Simulation summary

crystal	symmetry	system	theory	remark	result	experimental value
In₂Ga₂As₃Sb	R3m	-	PBEsol	-	elastic Debye temperature 256.1 K	-
GaAl₂P₂As	P3m1	at 0.5 GPa	r2SCAN	without LO-TO splitting	highest zone-center phonon frequency 444 cm-1	-
MnNb2Rh3	P4/mmm	-	PBEsol	not the ground state	density of states within about 0.2 eV of the Fermi level 0.931 states/eV per atom; spin polarisation near the Fermi level 20.77 %; shear modulus (Hill average) 84.25 GPa; Young's modulus (Hill average) 224.1 GPa; elastic constant C11 344.2 GPa; elastic constant C12 102.7 GPa	-
K₂PbSnCl₆ (potassium lead tin chloride)	R3	-	HSE06	-	calculated smallest direct gap 3.697 eV	-
Mg-Sc-Zr compound Mg₂Sc₂Zr	I4/mmm	-	AM05	-	volume 22.9 Å³/atom	-
In₃Al₂AsSb₄	R3m	-1% biaxial strain in the (10-10) plane	SevenNet-0 (machine-learned potential)	-	volume 32.2 Å³/atom	-
LaAuO (lanthanum gold oxide)	P4/nmm	-	vdW-DF	-	bulk modulus 62 GPa	-
Cd₂Hg₃Zn₃Te₈ (cadmium mercury zinc telluride)	P3m1	-	PBEsol	-	formation energy -0.27 eV/atom	-
In₂Te (indium telluride)	Cmcm	+2% biaxial strain in the (100) plane	r2SCAN	-	lattice constant a 4.345 Å; lattice constant b 13.40 Å; lattice constant c 6.502 Å; density 6.265 g/cm³; mean distance to the nearest neighbour 3.075 Å; shortest distance from Te to its first shell of neighbours 3.057 Å	unstrained In2Te (phase not stated): density = 6.47 g/cm³
ordered Ga₀.₅Al₀.₅N	P4/nmm	at 8 GPa	r2SCAN+D3(BJ)	-	volume 8.6 Å³/atom	-
CsK₄CuO₂Se	P4/mmm	-	r2SCAN	-	lowest optical phonon at the zone centre (negative if imaginary) 51.71 cm⁻¹; mean electronic relative permittivity 3.196; long-wavelength refractive index (mean over directions) 1.788	-
Ba₂IrO₄ (barium iridium oxide)	I4/mmm	-1.5% uniaxial strain along [110]	PBEsol	-	density of states within about 0.2 eV of the Fermi level 0.504 states/eV per atom; energy relative to the unstrained cell 1.797 meV/atom; uniaxial stress, positive in tension -2.626 GPa	-
BaHfSb₂ (barium hafnium antimonide)	R3̄m	-	r2SCAN	without LO-TO splitting	highest zone-center phonon frequency 142 cm-1	-
BiInO3	Pna21	-	r2SCAN	-	static dielectric constant 44.3	BiInO3 (Pnma): static permittivity = 45 (film, impedance analyser)
B₂NP	P4̄m2	-	LDA	doubtful: it includes the strain energy of another functional's geometry	formation energy -0.49 eV/atom	-
RbK2TlBr4	P2/m	+3.6% biaxial strain in the (001) plane	PBEsol	-	lowest optical phonon at the zone centre (negative if imaginary) 28.58 cm⁻¹; mean electronic relative permittivity 3.051; long-wavelength refractive index (mean over directions) 1.747	-
Pd-Au-Zn compound PdAu₂Zn₂	R3̄m	-	LDA	-	density of states within about 0.2 eV of the Fermi level 0.222 states/eV per atom	-
Ga₂Al₄PNAs₄	Cm	+3% shear strain between [001] and [010]	LDA	-	energy relative to the unstrained cell 2.942 meV/atom; shear stress 1.616 GPa	-
CaCd₃F₈ (calcium cadmium fluoride)	Pm3̄m	-	WC	-	volume 13.2 Å³/atom	-
rock salt barium monotelluride	-	-	PBEsol	-	static dielectric constant 13.2	-
Ta2Ti2CN3	Pm	-	MACE-MPA-0 (machine-learned potential)	-	shear modulus (Hill average) 111.8 GPa; Young's modulus (Hill average) 297.4 GPa; Poisson's ratio (Hill average) 0.330; longitudinal speed of sound in a polycrystal 6.628 km/s; transverse speed of sound in a polycrystal 3.336 km/s; elastic Debye temperature 507.4 K	-
Sb₄Se₃	R3̄m	at 2 GPa	rVV10	-	volume 28.3 Å³/atom	-
TeO₂F₂	P4/mmm	-	rVV10	-	density of states within about 0.4 eV of the Fermi level 0.096 states/eV per atom; highest zone-centre vibration of the computed cell 862.4 cm⁻¹	-
NaAgNb₆O₁₆ (sodium silver niobium oxide)	C2	-	r2SCAN	doubtful	hole mass (harmonic mean over directions) 3.632 m_e	-
CuBiZrS₄ (copper bismuth zirconium sulfide)	Imma	-	M06	-	calculated band gap 1.66 eV	-
CrAg₃Se₄ (chromium silver selenide)	P4̄3m	-	PBEsol	-	formation energy -0.10 eV/atom	-
Ag2HgGeS4	I-42m	-2% biaxial strain in the (001) plane	PET-OMAD-S (machine-learned potential)	without LO-TO splitting	highest zone-center phonon frequency 371 cm-1	-
AgHg₂BSe₄	I4̄	-	LDA	without LO-TO splitting	highest zone-center phonon frequency 553 cm-1	-
Y-Rh-Al compound YRh₃Al₂	P6/mmm	on the lattice of YCu3Al2	BEEF-vdW	-	density of states within about 0.2 eV of the Fermi level 0.632 states/eV per atom	-
Fe2CoGe	F-43m	-	PBEsol+DMFT	-	largest lasting moment of a d shell in the paramagnet 2.491 μB; largest instantaneous moment of a d shell 2.708 μB	-
In₂Ga₂S₃Te	P3m1	-	HSE06+D3(BJ)	-	mean electron effective mass 0.19 m_e	-
Rh-Sn compound RhSn₂	Fm3̄m	-	HSE06	-	lowest optical phonon at the zone centre (negative if imaginary) 143.6 cm⁻¹	-